MoNb2Ta (space group Pmmm, orthorhombic), same cell size and shape as Nb2WMo
functional: HSE06
calculated energy gap: 0.00 eV

Ag2Pd2Zn (space group I4/mmm, tetragonal)
functional: HISS
calculated energy gap: 0.00 eV

AlBNP (space group P3m1, trigonal), -1.5% biaxial strain parallel to (0001)
functional: AM05
calculated energy gap: 0.95 eV

HgNaSb (space group P4/nmm, tetragonal)
functional: HSE06
calculated energy gap: 0.00 eV

Au2F8Mg (space group C2/m, monoclinic), -4.5% biaxial strain parallel to (001)
functional: optB88-vdW
calculated energy gap: 1.87 eV

R-Nb2O5 (space group C2/m), -2% uniaxial strain along [001]
functional: HSE06
calculated energy gap: 3.63 eV
observed: unstrained Nb2O5 (U3O8 type): band gap = 3.3 eV

cubic BAs (space group F-43m), +1.12% shear strain between [110] and [001]
functional: r2SCAN0
calculated energy gap: 2.58 eV
observed: unstrained BAs (zincblende, F-43m): band gap = 1.82 eV

ClF6Na (space group R-3, rhombohedral)
functional: PBE0-1/3
calculated energy gap: 5.64 eV

HfTe2 (space group R-3m)
functional: LDA
calculated energy gap: 0.00 eV

cubic perovskite potassium trifluoromagnesate, +2.25% shear, axes [001] and [110]
functional: PBEsol
calculated energy gap: 7.12 eV

RbAuC2 (space group P4/mmm), -4.5% uniaxial strain along [001], other dimensions held
functional: r2SCAN
calculated energy gap: 1.80 eV

barium metaniobate (space group C2/m, monoclinic), ε_[001] = -0.8%, uniaxial
functional: HSE06
calculated energy gap: 5.06 eV
observed: unstrained BaNb2O6 (C2221): band gap = 3.84 eV (powder, diffuse reflectance)